Computed values

Task: estimate the PBEsol result for TaWN2 in Pmm2 (Pmm2 order with 50% unlike pairs).
Answer: a 2.860 Å, b-axis length 2.889 Å, unit-cell parameter c 15.00 Å, calculated density 15.79 g/cc and avg. NN distance r<sub>NN</sub> 2.194 Å

Task: estimate the PBEsol result for HfO<sub>4</sub>Ti in I-4m2 (under 6 GPa).
Answer: a 3.855 Å, unit-cell parameter c 9.839 Å, calculated density 6.594 g/cc, avg. NN distance r<sub>NN</sub> 1.959 Å, minimum first-shell distance around Ti 1.949 Å and first-shell Ti bond distance (max.) 1.958 Å
In the lab, HfO4Ti (Pbcn) at ambient pressure shows a density of 7.21 g/cm³.

Q: What does PBEsol give for Hf<sub>2</sub>CH in R-3m?
A: The a is 3.280 Å, the unit-cell parameter c is 15.48 Å, the calculated density is 12.78 g/cc and the avg. NN distance r<sub>NN</sub> is 2.270 Å.

Task: estimate the PBE result for CCrNTi in Cm (+2.4% uniaxial deformation along [010]).
Answer: a 5.105 Å, b-axis length 3.094 Å, unit-cell parameter c 5.083 Å, calculated density 5.544 g/cc, avg. NN distance r<sub>NN</sub> 2.071 Å and minimum first-shell distance around C 2.044 Å

Q: What does PBEsol give for N<sub>3</sub>NaSi<sub>2</sub> in Cmc2<sub>1</sub> (-2.4% uniaxial deformation along [010])?
A: The a is 9.557 Å, the b-axis length is 5.371 Å, the unit-cell parameter c is 4.905 Å, the calculated density is 3.197 g/cc, the avg. NN distance r<sub>NN</sub> is 1.821 Å and the minimum first-shell distance around Si is 1.683 Å.
In the lab, N3NaSi2 (Cmc21) shows a = 9.468, b = 5.502, c = 4.878 Å (293 K, diffraction, on the paper's own axes).

Q: What does r2SCAN give for CN<sub>6</sub>Ti<sub>7</sub> in R-3m (-2.4% uniaxial deformation along [1-100])?
A: The a is 2.952 Å, the unit-cell parameter c is 51.80 Å, the calculated density is 5.414 g/cc, the avg. NN distance r<sub>NN</sub> is 2.093 Å, the minimum first-shell distance around C is 2.098 Å and the first-shell C bond distance (max.) is 2.119 Å.

Q: What does PBE+D3(BJ) give for PtSe<sub>6</sub>Sn<sub>2</sub> in P-3m1?
A: The a is 3.818 Å, the unit-cell parameter c is 16.72 Å, the calculated density is 7.130 g/cc, the avg. NN distance r<sub>NN</sub> is 2.661 Å, the minimum first-shell distance around Se is 2.536 Å and the first-shell Se bond distance (max.) is 2.726 Å.

Task: estimate the r2SCAN result for Hf<sub>2</sub>O<sub>7</sub>Pb<sub>3</sub> in I4/mmm (under 1.5 GPa).
Answer: a 4.099 Å, unit-cell parameter c 20.95 Å, calculated density 10.29 g/cc, avg. NN distance r<sub>NN</sub> 2.177 Å and average distance from the Pb site to the atoms in its nearest-neighbour shell 2.810 Å

Task: estimate the r2SCAN result for MgZnO2 in P-6m2.
Answer: a 3.472 Å, unit-cell parameter c 4.276 Å, calculated density 4.527 g/cc and avg. NN distance r<sub>NN</sub> 2.004 Å

Task: estimate the r2SCAN result for Cu<sub>2</sub>S in P4<sub>3</sub>2<sub>1</sub>2 (-0.5% uniaxial deformation along [110]).
Answer: a 4.054 Å, unit-cell parameter c 10.62 Å, calculated density 6.058 g/cc, avg. NN distance r<sub>NN</sub> 2.272 Å, minimum first-shell distance around Cu 2.271 Å and first-shell Cu bond distance (max.) 2.743 Å
In experiments on Cu2S (tetragonal, P41212), the density is 5.93 g/cm³ (quenched high-pressure form, specific gravity). In experiments on unstrained Cu2S (P43212), a = 3.996, c = 11.287 Å (diffraction).

Q: What does r2SCAN give for AgCuIn<sub>2</sub> in Pmm2?
A: The a is 3.163 Å, the b-axis length is 4.309 Å, the unit-cell parameter c is 5.671 Å, the calculated density is 8.617 g/cc, the avg. NN distance r<sub>NN</sub> is 2.823 Å and the minimum first-shell distance around In is 2.765 Å.

Q: What does PBEsol give for BiNa in P4/mmm?
A: The a is 3.399 Å, the unit-cell parameter c is 4.812 Å, the calculated density is 6.928 g/cc and the avg. NN distance r<sub>NN</sub> is 3.399 Å.
In the lab, BiNa (P4/mmm) shows a = 3.46, c = 4.8 Å (L1_0) and a density of 6.65 g/cm³ (X-ray).